First-principles data

crystal & space group & case & measured & theory & result \\
\hline
MgPd$_3$H & #221 & - & - & PBEsol, quasi-harmonic to first order & α$_L$ (directional mean, 300 K, PBEsol) 16.1 10⁻⁶/K; average linear thermal expansion coefficient from 300 to 1000 K calculated with PBEsol 18.2 10⁻⁶/K; PBEsol Grüneisen parameter γ at 300 K 2.38; PBEsol thermal pressure coefficient at 300 K 7.05 MPa/K \\
CsBa$_2$I$_4$Cl & #140 & - & - & r²SCAN+rVV10 & total magnetic moment per atom 0.00 μ_B/atom \\
SbF$_3$ & #44 & - & SbF3 (Ama2): optical gap 4.3 eV (UV-vis-NIR absorption edge) & HSE06+D3 & calculated bandgap energy 6.63 eV \\
ordered Zr$_{0.5}$Ti$_{0.5}$O$_2$ & #30 & - & ZrTiO4 (alloy, Pbcn): formation enthalpy -2024 kJ/mol (298.15 K, oxide-melt solution calorimetry) & r2SCAN meta-GGA & formation energy -3.50 eV atom⁻¹ \\
Cd$_4$Te$_6$O$_{13}$Cl$_6$ & #2 & - & - & r²SCAN+D4 & wavenumber of the lowest optical phonon at the Γ point 30 1/cm; highest zone-centre phonon wavenumber with the longitudinal-optical (LO) correction 788 1/cm; smallest principal static dielectric constant 8.39 \\
ThCr2Si2-type SrCo$_2$Si$_2$ & #139 & - & - & r2SCAN meta-GGA & 300 K resistivity of 8-nm-wide square nanowires calculated with the r²SCAN functional 24.6 μΩ cm \\
CaIBr & #14 & - & - & r²SCAN+rVV10 & volume per atom 32.3 A^3/atom \\
Cs2SrP6 & P6/m & - & - & r²SCAN+rVV10 & total magnetic moment per atom 0.00 μ_B/atom \\
Mg$_3$P$_2$ & #164 & temperature: 300, carriers: holes, doping: 19 & - & r2SCAN meta-GGA & valence-band deformation potential 3.9 eV; high-frequency dielectric constant ε$_∞$ used in the AMSET calculation 7.8; static permittivity entered in the AMSET transport calculation 20.4; effective polar-optical-phonon (POP) energy 39 meV; longitudinal elastic modulus (AMSET input) 106 GPa \\
elpasolite-type K2NaGaF6 & Fm-3m & - & - & r2SCAN meta-GGA & calculated bandgap energy 7.32 eV \\
LiInI & #2 & - & - & r²SCAN+rVV10 & formation energy -0.82 eV atom⁻¹ \\
LiCu$_2$P$_2$ & #139 & - & - & phonons alone in PBEsol, at 300 K & electron MFP at 300 K 17.7 nm \\
PdSeBr & #131 & - & - & r²SCAN+rVV10 & total magnetic moment per atom 0.00 μ_B/atom \\
MoI$_2$F$_6$ & #69 & - & - & optB86b-vdW & mass density 4.22 g/cc; decomposition energy ΔE$_d$ (compound minus competing phases) 21 meV/atom; electronic DOS g(E$_F$) 0.34 per eV per atom \\
NaBiTi$_2$O$_6$ & #26 & - & Bi0.5Na0.5TiO3 (rhombohedral perovskite, R3c): band gap 3.3 eV; Na0.5Bi0.5TiO3 (alloy, R3c): optical gap 3.03 eV (ceramic, UV-visible) & HSE06 hybrid DFT & calculated smallest direct gap 3.85 eV; bandgap calculated with spin–orbit coupling (SOC) 3.68 eV \\
Rb$_4$CaSb$_2$ & #166 & - & - & r²SCAN+rVV10 & formation energy -0.51 eV atom⁻¹ \\